1. L12 Mn$_{3}$Ge [Pm$\bar{3}$m]: DFT (PBEsol) density of states N(E) averaged over approximately E$_{F}$ ± 0.4 eV 1.190 states/eV per atom, spin polarization near the Fermi level 47.62 %, largest on-site spin moment 1.680 Bohr magnetons [lab value: ordered moment 0.87 μB (powder, for Mn, saturation magnetisation per Mn)]
2. RuP (ruthenium monophosphide) [C2/m]: vdW-DF2 density of states N(E) averaged over approximately E$_{F}$ ± 0.4 eV 0.597 states/eV per atom
3. Co$_{4}$CuAl$_{5}$ [P4/mmm]: HSE06 hybrid DFT density of states N(E) averaged over approximately E$_{F}$ ± 0.4 eV 0.231 states/eV per atom
4. InBi (indium monobismuthide) [P4/nmm], lithium dopant on an indium site, substituted fraction x = 1/16: r2SCAN meta-GGA (remark: doubtful: it relaxed to a cell whose proportions differ from the given one's by over 8%) density of states N(E) averaged over approximately E$_{F}$ ± 0.4 eV 0.370 states/eV per atom
5. CsCo$_{2}$Se$_{2}$ [I4/mmm], tellurium dopant on a selenium site, substituted fraction x = 1/10: r2SCAN meta-GGA density of states N(E) averaged over approximately E$_{F}$ ± 0.4 eV 0.386 states/eV per atom, spin polarization near the Fermi level -59.90 %, total spin magnetic moment of the cell 24.98 Bohr magnetons, largest on-site spin moment 2.282 Bohr magnetons
6. WCo3 [I4/mmm], Cu substituting for Co (site 3 of 3), 1 in 24: DFT (PBEsol) density of states N(E) averaged over approximately E$_{F}$ ± 0.4 eV 0.957 states/eV per atom, spin polarization near the Fermi level -4.81 %, total spin magnetic moment of the cell 2.949 Bohr magnetons, largest on-site spin moment 0.292 Bohr magnetons
7. Cu$_{2}$SiSe$_{4}$ [I$\bar{4}$2m], bromine dopant on a selenium site, substituted fraction x = 1/20: r2SCAN meta-GGA density of states N(E) averaged over approximately E$_{F}$ ± 0.4 eV 0.672 states/eV per atom
8. Y$_{2}$Pd$_{2}$In [P4/mbm]: r²SCAN+rVV10 density of states N(E) averaged over approximately E$_{F}$ ± 0.4 eV 0.538 states/eV per atom
9. ZrNi4Ag [F-43m], Cu substituting for Ag, 1 in 4: AM05 density of states N(E) averaged over approximately E$_{F}$ ± 0.4 eV 0.774 states/eV per atom
10. Ti$_{3}$VC$_{2}$N$_{2}$ [Cm], neutral nitrogen monovacancy (next to 5 Ti and 1 V), 32 atoms/cell: HSE06 hybrid DFT density of states N(E) averaged over approximately E$_{F}$ ± 0.4 eV 0.317 states/eV per atom
11. Ru$_{2}$B$_{3}$ [P6$_{3}$/mmc], palladium dopant on a ruthenium site, doped with 25% palladium: HSE06 hybrid DFT density of states N(E) averaged over approximately E$_{F}$ ± 0.4 eV 0.207 states/eV per atom
12. ZrPd$_{14}$Bi [P4/mmm], neutral palladium monovacancy (site 5 of 5), 32 atoms/cell: r2SCAN meta-GGA density of states N(E) averaged over approximately E$_{F}$ ± 0.4 eV 0.898 states/eV per atom
13. Ta$_{3}$MoSi$_{2}$C$_{6}$ [P3m1], neutral silicon-on-molybdenum antisite defect, 48 atoms/cell: MGGAC density of states N(E) averaged over approximately E$_{F}$ ± 0.4 eV 0.343 states/eV per atom
14. Sc6PtBi2 [P31m], neutral Bi vacancy, 27-atom cell: DFT (PBEsol) density of states N(E) averaged over approximately E$_{F}$ ± 0.4 eV 1.276 states/eV per atom
15. Yb$_{3}$Si$_{5}$ [P31m], tin dopant on a silicon site (3-fold site), substituted fraction x = 1/15: mBEEF density of states N(E) averaged over approximately E$_{F}$ ± 0.4 eV 0.356 states/eV per atom
16. BaSrScTiO$_{6}$ [F$\bar{4}$3m]: vdW-DF-cx density of states N(E) averaged over approximately E$_{F}$ ± 0.4 eV 0.598 states/eV per atom
17. La$_{5}$Ge$_{2}$Te [Fmmm], neutral tellurium monovacancy, 32 atoms/cell: HSE06 hybrid DFT density of states N(E) averaged over approximately E$_{F}$ ± 0.4 eV 0.854 states/eV per atom
18. In$_{3}$GaP$_{2}$Sb$_{2}$ [Pm], neutral phosphorus monovacancy (next to 2 Ga and 2 In), 32 atoms/cell: mBEEF density of states N(E) averaged over approximately E$_{F}$ ± 0.4 eV 0.192 states/eV per atom
19. Zr3AlO [Cmcm], neutral Al interstitial, 30-atom cell: DFT (PBEsol) density of states N(E) averaged over approximately E$_{F}$ ± 0.4 eV 0.602 states/eV per atom
20. Y$_{6}$Zn$_{5}$Sn [Immm], neutral boron interstitial, 24 atoms/cell: HSE06 hybrid DFT density of states N(E) averaged over approximately E$_{F}$ ± 0.4 eV 0.520 states/eV per atom
21. La$_{2}$YGaN [P4/mmm], neutral gallium-on-lanthanum antisite defect, 30 atoms/cell: DFT (PBEsol) density of states N(E) averaged over approximately E$_{F}$ ± 0.4 eV 0.617 states/eV per atom
22. Ni$_{5}$Ga$_{2}$Si [I4/mmm], neutral silicon monovacancy, 32 atoms/cell: HSE12s density of states N(E) averaged over approximately E$_{F}$ ± 0.4 eV 0.419 states/eV per atom
23. V$_{2}$RhPt [Cmmm]: HSEsol density of states N(E) averaged over approximately E$_{F}$ ± 0.4 eV 0.645 states/eV per atom
24. TiO (titanium(II) oxide) [Pm], sulfur dopant on an oxygen site (site 1 of 9), substituted fraction x = 1/18: r2SCAN meta-GGA density of states N(E) averaged over approximately E$_{F}$ ± 0.4 eV 0.281 states/eV per atom